Simulation summary

HSE06 gives Ca(OH)F (Pmn21) a calculated minimum vertical gap between the valence and conduction bands of 6.94 eV and a calculated energy gap including spin-orbit interaction of 6.94 eV. HSE06 gives B6Ba2O12Pb (R-3c) a calculated minimum vertical gap between the valence and conduction bands of 5.59 eV, a calculated energy gap including spin-orbit interaction of 5.01 eV and a calculated lowest direct bandgap including spin-orbit interaction of 5.17 eV. r2SCAN predicts that AuBa4LiO6 (Cmcm) has a calculated minimum vertical gap between the valence and conduction bands of 2.40 eV and a calculated energy gap including spin-orbit interaction of 2.40 eV. HSE06 gives C6H4Cl8N2P4 (P21/c) a calculated minimum vertical gap between the valence and conduction bands of 4.33 eV and a calculated energy gap including spin-orbit interaction of 4.27 eV. HSE06 gives C24H20Br2O6 (P-1) a calculated minimum vertical gap between the valence and conduction bands of 2.71 eV and a calculated energy gap including spin-orbit interaction of 2.58 eV. HSE06 gives ordered Ba0.5Ca0.5Te (I41/amd) a calculated minimum vertical gap between the valence and conduction bands of 2.31 eV, a calculated energy gap including spin-orbit interaction of 2.01 eV and a calculated lowest direct bandgap including spin-orbit interaction of 2.01 eV. r²SCAN+rVV10 gives H7IN2 (Pbcn) a calculated minimum vertical gap between the valence and conduction bands of 4.24 eV and a calculated energy gap including spin-orbit interaction of 3.98 eV. HSE06 gives F6KNa2U (R3) a calculated minimum vertical gap between the valence and conduction bands of 2.16 eV. HSE06 gives F5K2Ru (C2/m) a calculated minimum vertical gap between the valence and conduction bands of 2.73 eV. HSE06 gives Ac3K3PaS8 (R-3m) a calculated minimum vertical gap between the valence and conduction bands of 2.00 eV. HSE06 gives CdCs2O4Th (P2/m) a calculated minimum vertical gap between the valence and conduction bands of 3.97 eV, a calculated energy gap including spin-orbit interaction of 3.52 eV and a calculated lowest direct bandgap including spin-orbit interaction of 3.95 eV. HSE06 gives AuTe2Y (Cm) a calculated minimum vertical gap between the valence and conduction bands of 0.84 eV, a calculated energy gap including spin-orbit interaction of 0.46 eV and a calculated lowest direct bandgap including spin-orbit interaction of 0.69 eV. HSE06 gives H2Rb2Te (C2/c) a calculated minimum vertical gap between the valence and conduction bands of 4.10 eV, a calculated energy gap including spin-orbit interaction of 3.84 eV and a calculated lowest direct bandgap including spin-orbit interaction of 3.90 eV. HSE06 gives CuF6Sr2 (Cmce) a calculated minimum vertical gap between the valence and conduction bands of 5.94 eV. r²SCAN+rVV10 gives N2O2Pt (R-3m) a calculated minimum vertical gap between the valence and conduction bands of 2.63 eV and a calculated energy gap including spin-orbit interaction of 2.03 eV. HSE06 predicts that C14H18F6N2O2 (P-1) has a calculated minimum vertical gap between the valence and conduction bands of 5.69 eV and a calculated energy gap including spin-orbit interaction of 5.63 eV. HSE06 gives C24H26Cl14N4Si (C2/m) a calculated minimum vertical gap between the valence and conduction bands of 3.88 eV and a calculated energy gap including spin-orbit interaction of 3.87 eV. HSE06 predicts that La2LiO6Tc (P21/c) has a calculated minimum vertical gap between the valence and conduction bands of 1.52 eV. HSE06 predicts that Cl6MnY (C2) has a calculated minimum vertical gap between the valence and conduction bands of 1.60 eV. HSE06 gives La2CS (R-3m) a calculated minimum vertical gap between the valence and conduction bands of 0.27 eV, a calculated energy gap including spin-orbit interaction of 0.19 eV and a calculated lowest direct bandgap including spin-orbit interaction of 0.19 eV. HSE06 gives C14H10O5 (C2/c) a calculated minimum vertical gap between the valence and conduction bands of 3.96 eV and a calculated energy gap including spin-orbit interaction of 3.89 eV. HSE06 gives BaNa2O4Pb (I-42m) a calculated minimum vertical gap between the valence and conduction bands of 3.08 eV, a calculated energy gap including spin-orbit interaction of 3.08 eV and a calculated lowest direct bandgap including spin-orbit interaction of 3.09 eV. HSE06 gives Cs4HfSe4 (I-42m) a calculated minimum vertical gap between the valence and conduction bands of 3.69 eV, a calculated energy gap including spin-orbit interaction of 3.62 eV and a calculated lowest direct bandgap including spin-orbit interaction of 3.62 eV. HSE06 predicts that C14H12N4O5 (P-1) has a calculated minimum vertical gap between the valence and conduction bands of 2.34 eV and a calculated energy gap including spin-orbit interaction of 2.31 eV. HSE06 predicts that Na3PS4 (I-43m) has a calculated minimum vertical gap between the valence and conduction bands of 3.39 eV and a calculated energy gap including spin-orbit interaction of 3.38 eV. Measurements on Na3PS4 (P-421c) find a band gap of 4.05 eV (powder, UV-vis diffuse reflectance). HSE06 predicts that RbAgFe2Br8 (P-3) has a calculated minimum vertical gap between the valence and conduction bands of 2.45 eV. HSE06 predicts that AlMoO6Sc2 (R3) has a calculated minimum vertical gap between the valence and conduction bands of 3.30 eV. HSE06 predicts that AgAuF4 (I4/mcm) has a calculated minimum vertical gap between the valence and conduction bands of 2.76 eV, a calculated energy gap including spin-orbit interaction of 2.66 eV and a calculated lowest direct bandgap including spin-orbit interaction of 2.66 eV. r2SCAN predicts that CsInSn2F8 (P-1) has a calculated minimum vertical gap between the valence and conduction bands of 3.74 eV and a calculated energy gap including spin-orbit interaction of 3.69 eV. HSE06 gives CsAuSe2 (P4/mbm) a calculated minimum vertical gap between the valence and conduction bands of 2.10 eV, a calculated energy gap including spin-orbit interaction of 1.71 eV and a calculated lowest direct bandgap including spin-orbit interaction of 2.07 eV. HSE06 predicts that Cu3S2Te2V (Cmm2) has a calculated minimum vertical gap between the valence and conduction bands of 1.59 eV, a calculated energy gap including spin-orbit interaction of 1.20 eV and a calculated lowest direct bandgap including spin-orbit interaction of 1.59 eV. HSE06 predicts that C2H4N12 (P21/c) has a calculated minimum vertical gap between the valence and conduction bands of 3.15 eV and a calculated energy gap including spin-orbit interaction of 3.15 eV.